Simulation summary

1. TiInF4 (space group P-43m, cubic), neutral titanium-on-indium antisite defect, cell size N_atoms = 24: LDA total spin magnetic moment of the cell 7 μB, largest single-site spin moment (m_max) 1.632 μB
2. ordered Ga0.5Al0.5P (space group P3m1, trigonal), selenium incorporated on the phosphorus sublattice (next to 3 Al and 1 Ga), substituted fraction x = 1/18: SevenNet-l3i5 (machine-learned potential) substitution energy -0.58 eV
3. perovskite CdCsF3: GGA-PBEsol lattice parameter along the a axis 4.462 angstrom; vs experiment: a = 4.47 Å
4. chalcopyrite CuInS2 (space group I-42d), (110) surface, 7.9 Å film: PET-MAD-S 1.6+D3(BJ) (machine-learned potential) surface energy γ 0.68 J m⁻²
5. TaYO4 (space group P2/c, monoclinic), (010) face, film thickness 16.1 Å: PBE0@PBE ionization potential (IP) 9.22 eV
6. VCr2O6 (space group P42/mnm), (001) surface, 8.6 Å film: RPBE (remark: doubtful: it includes the strain energy of another functional's geometry) surface energy γ 1.02 J m⁻²
7. ReMoS4 (space group C2/m, monoclinic): SevenNet-l3i5 (machine-learned potential) (remark: doubtful: it includes the strain energy of another functional's geometry) formation energy from the elements -0.61 eV atom⁻¹
8. α-Sn, neutral monovacancy, cell size N_atoms = 32: GGA-PBE average outward breathing displacement of the defect's nearest neighbours -0.585 angstrom, largest displacement magnitude among host-lattice atoms 0.585 angstrom
9. AuAg (space group P4/mmm, tetragonal): GGA-PBE B0 116 GPa
10. Bi2In2Ni3 (space group C2/m, monoclinic), (001) face, film thickness 15.4 Å: r²SCAN average distance from each atom to its closest neighbor 2.609 angstrom, geometric slab thickness excluding atomic radii 13.92 angstrom, shortest interatomic distance 2.463 angstrom
11. Au2Ti (space group I4/mmm, tetragonal): LDA computed bandgap energy 0.00 eV
12. SnCs2Cl6 (space group Fm-3m, cubic), neutral tin-site vacancy, cell size N_atoms = 36: GGA-PBEsol total spin magnetic moment of the cell 4 μB, largest single-site spin moment (m_max) 0.795 μB
13. MoPt (space group Pmma): GGA-PBE lattice parameter along the a axis 4.497 angstrom, unit-cell edge length b 2.746 angstrom, unit-cell parameter c 4.962 angstrom, mass per unit volume 15.77 g cm⁻³, average distance from each atom to its closest neighbor 2.746 angstrom, shortest interatomic distance 2.746 angstrom; vs experiment: a = 4.475, b = 2.729, c = 4.914 Å (on the paper's own axes); MoPt (phase not stated): density 15.7 g/cm³ (approximate)
14. HfSSe, two-dimensional (2D) nanosheet: GGA-PBE lattice parameter along the a axis 3.709 angstrom, average distance from each atom to its closest neighbor 2.600 angstrom, height difference Δz between the highest and lowest atoms 3.023 angstrom, mean separation ⟨d⟩ between selenium and its 3 closest neighbors 2.690 angstrom
15. ZnCd2S2Se (space group I-4m2, tetragonal), (100) face, film thickness 8.1 Å: WC computed smallest direct gap 1.471 eV
16. zinc-blende BP: GGA-PBE highest zone-center phonon frequency of the computed cell 799.3 cm⁻¹
17. portlandite CaH2O2, two-dimensional (2D) nanosheet, number of layers: 2: PBE+D3(BJ) ionization potential (IP) 4.82 eV
18. Sn2ZrSe5S, two-dimensional (2D) nanosheet: rSCAN ionization potential (IP) 6.37 eV
19. fcc Ag: GGA-PBEsol Poisson's ratio (Hill) 0.364, longitudinal wave velocity of the polycrystalline aggregate 3.933 km s⁻¹, transverse sound velocity vt of the polycrystalline aggregate 1.817 km s⁻¹, Debye temperature from elastic constants 238.8 K; vs experiment: Poisson's ratio 0.367 (293 K, isotropic aggregate), longitudinal speed of sound 3.65 km/s (polycrystal, 295 K), transverse speed of sound 1.61 km/s (isotropic), Debye temperature 215 K (representative value)
20. ordered Sn0.5Ge0.5O2 (space group Cmmm, orthorhombic), (100) face, film thickness 6.5 Å: PBE0@PBE computed smallest direct gap 3.246 eV
21. ordered Mg0.5Cd0.5Se (space group R3m, rhombohedral), (11-20) face, film thickness 4.3 Å: r²SCAN average distance from each atom to its closest neighbor 2.519 angstrom, geometric slab thickness excluding atomic radii 2.613 angstrom, shortest interatomic distance 2.493 angstrom
22. cubic Ag2O, (111) face, film thickness 5.4 Å: LDA electron affinity 5.09 eV
23. Cu3Au-type Pt3V: GGA-PBEsol DOS within ~0.2 eV of EF 1.070 states/eV per atom, near-EF spin polarization 73.11 %, largest single-site spin moment (m_max) 1.377 μB; vs experiment: Pt3V (phase not stated): ordered moment 1 μB (for V, 1.7 K, atomically ordered)
24. In2CdSe4 (space group I-42m, tetragonal), (101) face, film thickness 10.4 Å: PBE+D3 computed smallest direct gap 1.079 eV; vs experiment: bulk In2CdSe4 (pseudocubic, P-42m): smallest direct gap 1.72 eV (300 K, optical)